DFT results

crystal & space group & case & expt. & functional & remark & result \\
\hline
monoclinic K$_{2}$Se$_{5}$Sn$_{2}$ & C2/c & biaxially strained by +1% in the (010) plane & - & GGA-PBEsol & - & harmonic mean of the directional hole effective masses 0.905 mₑ; energy difference ΔE with respect to the unstrained lattice 0.756 meV atom⁻¹; average in-plane stress (σ$_{xx}$ + σ$_{yy}$)/2 (tensile > 0) 0.419 GPa \\
rhombohedral AgBiO$_{2}$ & R$\bar{3}$m & biaxially strained by +0.5% in the (0001) plane & - & PBE+D3(BJ) & - & electron band mass 0.44 mₑ \\
NbW & R-3m & - & - & MACE-MPA-0 (machine-learned potential) & - & ΔE (vs. Cmmm phase) 399.1 meV atom⁻¹ \\
CMn₄NSn₂ & P3̄m1 & - & - & GGA-PBEsol & - & density of states N(E) averaged over approximately E$_{F}$ ± 0.2 eV 0.801 states/eV per atom; spin polarisation in the vicinity of the Fermi level -54.15 %; largest atomic spin magnetic moment 1.767 μB \\
rhombohedral HgSSeZn & R3m & - & - & GGA-PBEsol & doubtful: the gap is so narrow that the bands may be inverted & electron band mass 0.03 mₑ \\
trigonal vanadium hemicarbide & P$\bar{3}$m1 & - & V2C (Pbcn): volume 10.99 Å³/atom (diffraction) & r²SCAN & - & volume 11 Å3/atom \\
chalcopyrite-type LiN$_{2}$P & - & -1.5% (001) biaxial strain, out-of-plane dimension fixed & - & GGA-PBE & - & harmonic mean of the directional hole effective masses 1.311 mₑ; energy difference ΔE with respect to the unstrained lattice 4.021 meV atom⁻¹; average in-plane stress (σ$_{xx}$ + σ$_{yy}$)/2 (tensile > 0) -4.492 GPa \\
orthorhombic GeO$_{4}$Te & Cmmm & - & - & GGA-PBEsol & - & mass density 6.150 g cm⁻³; average nearest-neighbor distance 1.960 Å; unit-cell parameter a 6.755 Å; lattice constant b 6.805 Å; cell parameter along the c axis 3.104 Å; mean distance d$_{avg}$ of the 6 nearest atoms from the Ge site 1.942 Å \\
NbMo3C2N2 & P3m1 & -1.6% uniaxial strain along [11-20] & - & GGA-PBEsol & - & density of states N(E) averaged over approximately E$_{F}$ ± 0.2 eV 0.330 states/eV per atom; energy difference ΔE with respect to the unstrained lattice 4.533 meV atom⁻¹; σ$_{uniaxial}$ (tensile > 0) -8.712 GPa \\
NbPtS4 & - & sheet, +1.2% biaxial strain in its plane & - & GFN1-xTB (tight binding) & - & energy difference ΔE with respect to the unstrained lattice 1.676 meV atom⁻¹; mean normal membrane stress (tension positive) 0.674 N/m \\
cubic double perovskite MgO$_{6}$Sr$_{2}$Te & - & - & - & TPSS & - & enthalpy of formation -2.4 eV/atom \\
monoclinic Au$_{2}$In$_{2}$O$_{3}$S$_{3}$ & C2 & biaxially strained by +2% in the (100) plane & - & GGA-PBEsol & - & longest O–neighbour distance in the first coordination sphere 2.235 Å; out-of-plane strain normal to (100) -2.105 % \\
monoclinic BiMgO$_{5}$V & P2$_{1}$/c & biaxially strained by +1.6% in the (001) plane & - & GGA-PBEsol & doubtful & harmonic mean of the directional hole effective masses 2.131 mₑ \\
rhombohedral Cr$_{7}$O$_{12}$Pt & R$\bar{3}$ & - & - & PBE+U & - & net magnetic moment μ 1.0 μB per atom \\
TaZrSi2 & R-3m & - & - & GGA-PBEsol & - & unit-cell parameter a 3.691 Å; cell parameter along the c axis 18.04 Å; mass density 7.686 g cm⁻³; average nearest-neighbor distance 2.585 Å; shortest Zr–neighbor distance in the first coordination shell 2.655 Å; longest Zr–neighbour distance in the first coordination sphere 2.655 Å \\
cubic Hg$_{6}$Ni$_{2}$Zn$_{5}$ & I$\bar{4}$3m & - & - & GGA-PBE & - & volume 18 Å3/atom \\
tetragonal InLi$_{2}$Pb & P4/mmm & - & - & PBE+D3 & - & volume 20 Å3/atom \\
rhombohedral CdNiO$_{2}$ & R$\bar{3}$m & with the lattice vectors of MgNiO$_{2}$ & - & GGA-PBEsol & - & net magnetic moment μ 0.5 μB per atom \\
trigonal copper(I) aluminate & P3m1 & - & CuAlO2 (R-3m): bulk modulus 200 GPa (high-pressure X-ray diffraction) & SevenNet-0 (machine-learned potential) & - & bulk modulus K 117 GPa \\
monoclinic IrNi$_{6}$PtSi$_{8}$ & Pm & biaxially strained by +2.4% in the (001) plane & - & DFT-LDA & - & density of states N(E) averaged over approximately E$_{F}$ ± 0.4 eV 0.280 states/eV per atom \\
tetragonal cesium tetrachloroplatinate(II) & P4/mmm & - & Cs2PtCl4 (Cmcm): volume 37.50 Å³/atom (diffraction) & PET-OMAD-S (machine-learned potential) & - & volume 36 Å3/atom \\
ZrPCl & P-4m2 & at 1 GPa & - & GGA-PBEsol & - & harmonic mean of the directional hole effective masses 0.866 mₑ \\
monoclinic La$_{2}$O$_{9}$V$_{2}$ & C2/m & - & - & GGA-PBE & - & density of states N(E) averaged over approximately E$_{F}$ ± 0.4 eV 0.120 states/eV per atom \\
rhombohedral ordered Mg$_{0.5}$Cd$_{0.5}$Te & R3m & - & - & SevenNet-0+D3(BJ) (machine-learned potential) & - & C44 7.56 GPa; Hill-averaged Poisson ratio 0.394; speed of sound (longitudinal, polycrystalline) 3.237 km/s; polycrystalline transverse sound velocity 1.355 km/s; Debye temperature from elastic wave velocities 141.2 K \\